First-principles data

| Crystal | Space group | System | Functional | Remark | Result | experimental value |
|---|---|---|---|---|---|---|
| Sr3HfTi2O9 | P4/mmm | under biaxial strain of -1% in the (100) plane | r2SCAN | doubtful | hole effective mass (harmonic mean over directions) 1.243 m_0 | - |
| wurtzite gallium nitride | P6_3mc | - | PET-MAD-S 1.6+D3(BJ) (machine-learned potential) | - | bulk elastic modulus 193 GPa | bulk modulus = 202.4 GPa (experimental value quoted from Tsuchiya et al.) |
| Ba2AlTaSe6 | P4/mmm | - | PET-OMat-S (machine-learned potential) | - | bulk elastic modulus 57 GPa | - |
| ZrTaSiN | R3m | - | MACE-MPA-0 (machine-learned potential) | - | bulk elastic modulus 129 GPa | - |
| SnGe7 | Cm | strained +4.5% in shear between [010] and [100] | PET-OMat-S (machine-learned potential) | - | E(ε) − E(0) 4.677 meV per atom; τ_shear 1.302 GPa | - |
| ZnSc2O4 | Fd-3m | +1% biaxial strain in the (001) plane | r2SCAN+D3(BJ) | - | cell volume per atom 12 Å³ per atom | - |
| Cs2Se (cesium selenide) | Pnma | - | PBE | - | density 4.102 g/cc; mean NN distance 3.599 Å; a-axis length 9.104 Å; b-axis lattice constant 5.609 Å; c-axis length 10.93 Å; minimum Cs–neighbor distance d_min 3.572 Å | Cs2Se (phase not stated): density = 4.39 g/cm³ (pycnometric) |
| Sn4C3Ge | Amm2 | - | PET-OMAD-S (machine-learned potential) | - | Voigt–Reuss–Hill shear modulus 51.57 GPa; E_Hill 131.4 GPa; VRH Poisson's ratio 0.274; HV (empirical estimate) 7.787 GPa; longitudinal sound velocity vl (polycrystalline) 5.061 km s⁻¹; isotropic aggregate VS 2.823 km s⁻¹ | - |
| L10 ZnPt | P4/mmm | - | PET-OMat-S (machine-learned potential) | - | cell volume per atom 15 Å³ per atom | volume = 14.40 Å³/atom (diffraction) |
| CdZnO2 | P3m1 | - | HSE06 | - | computed energy band gap 0.9 eV | - |
| Ge2Si3 | R-3m | - | GFN1-xTB (tight binding) | - | cell volume per atom 23 Å³ per atom | - |
| HfZr3C4 | P4/mmm | under biaxial strain of -0.5% in the (001) plane | PET-MAD-S 1.6 (machine-learned potential) | - | E(ε) − E(0) 1.058 meV per atom; average in-plane stress (tensile positive) -2.621 GPa | - |
| BaMgC2O6 | R-3c | - | LDA | - | cell volume per atom 12 Å³ per atom | BaMgC2O6 (R32): volume = 12.19 Å³/atom (diffraction) |
| HfPtS4 | P2/m | uniaxial ε_[001] = -4.5%, ε⊥ = 0 | MACE-MPA-0+D3(BJ) (machine-learned potential) | - | lowest ω_opt(Γ) (< 0 if imaginary) 43.60 cm^-1 | - |
| LiZnP (lithium zinc phosphide) | F-43m | uniaxial [001] strain of -0.5% | PBEsol | - | static εr 15 | unstrained LiZnP (zincblende, F-43m): static permittivity = 9.6 |
| Pb4SnTe5 | C2/m | - | GFN1-xTB (tight binding) | - | lowest ω_opt(Γ) (< 0 if imaginary) 46.90 cm^-1 | - |